First-principles data

[r2SCAN] AcPd3 (Pm-3m): net magnetic moment μ = 0.00 μB per atom
[PBE] Li3AuN4 (P4/mmm): theoretical density = 5.09 g cm⁻³, formation energy with respect to competing phases = 45 meV atom⁻¹, cohesive energy per atom = 3.84 eV/atom, electronic density of states at the Fermi level N(EF) = 0.34 per eV per atom
[r²SCAN+rVV10] KNa2PO4 (P-1): net magnetic moment μ = 0.00 μB per atom
[r2SCAN] Na6Nb3SbO4(PO4)6 (P1): net magnetic moment μ = 0.00 μB per atom
[PBE] Ti2NbAlB4 (Pmm2): net magnetic moment μ = 0.00 μB per atom
[r2SCAN] SrZnPF (P4/nmm): calculated Eg^dir = 1.18 eV
[the learned potential PET-MAD, at its own relaxed structure and not DFT's] Cs3BN2 (P2/c): mean atomic volume of the MLFF-optimized structure = 25.13 Å³ per atom, formation energy from a machine learning potential at its own optimized geometries = -0.508 eV/atom, MLIP energy above competing phases (MLIP-relaxed structures) = 29 meV atom⁻¹
[r2SCAN] La2Ni2Te (P-6m2): formation enthalpy = -0.86 eV/atom
[r2SCAN] Rb2Sn2O3 (R-3m): volume = 23.3 Å³ per atom; vs lab value: volume = 23.07 Å³/atom (diffraction)
[DD-r²SCANH with spin-orbit coupling] spinel ZnGa2O4: calculated energy gap = 5.64 eV
[r2SCAN] Rb2HgO2 (R-3m): volume = 30.0 Å³ per atom; vs lab value: Rb2HgO2 (I4/mmm): volume = 24.39 Å³/atom (diffraction)
[r2SCAN] MgRuAs (P4/nmm): electrical resistivity due to phonon scattering at 300 K in the direction of highest conductivity, calculated with r²SCAN = 57.87 micro-ohm cm
[r2SCAN] YCd2InS4 (P-3m1): electron effective mass = 0.22 m_0
[r²SCAN+rVV10] Li2MgH4 (Cmmm): pressure coefficient of the mean refractive index = 11.68 10⁻³ per GPa, maximum stress-optic constant C = 18.22 per TPa, largest longitudinal-mode acousto-optic figure of merit = 4.22 10⁻¹⁵ s³/kg, Brillouin figure (n⁷p²/ρv)_max = 395 10⁻⁹ m² s/kg
[Boltzmann equation in PET-MAD, on a structure that the potential relaxed and DFT didn't] HfRuTe (F-43m), temperature: 300: mean lattice thermal conductivity κL at 300 K (BTE, machine learning potential) = 11.26 W/m-K, lattice thermal conductivity along the most conductive direction at 300 K from the Boltzmann transport equation with a machine-learned potential = 11.26 W/m-K, Boltzmann-transport lattice thermal conductivity κl along the poorest-conducting direction at 300 K from a machine-learned force field = 11.26 W/m-K, anisotropy factor κ_lat(max)/κ_lat(min) at T = 300 K from the BTE with MLIP force constants = 1.00, direction-averaged LTC in the isotopically pure limit at 300 K (MLP-based phonon BTE) = 11.56 W/m-K, average fractional linewidth Γ/ω at T = 300 K from the phonon BTE with an ML potential = 0.8 %
[r²SCAN+D4] HfSbI (Pmmn): calculated energy gap = 0.00 eV
[r2SCAN] PdRhO2 (P63/mmc): net magnetic moment μ = 0.00 μB per atom
[r2SCAN] AlNbO3 (P-6m2): formation enthalpy = -2.95 eV/atom
[r²SCAN with spin-orbit coupling] Tl3NbSe4 (I-43m): r2SCAN-calculated Rashba SOC parameter α of the VB edge = 0.37 eV Å, valley splitting Δv of the valence band edge at the r²SCAN level = 0.000 meV
[r²SCAN, of the electrons alone, at long wavelengths] Ba(SCN)2 (C2/c): refractive index n = 1.785, birefringence Δn = 0.439
[HSE06] CuHgSCl (Pmc21): calculated energy gap = 1.94 eV; vs lab value: CuHgSCl (orthorhombic): band gap = 1.52 eV (298 K)
[LDA] PdSb5 (P-3m1): theoretical density = 7.94 g cm⁻³, electronic density of states at the Fermi level N(EF) = 0.51 per eV per atom
[r2SCAN] α-spodumene (LiAlSi2O6): net magnetic moment μ = 0.00 μB per atom
[r2SCAN] GdIrSnH2 (P63/mmc): formation enthalpy = -0.63 eV/atom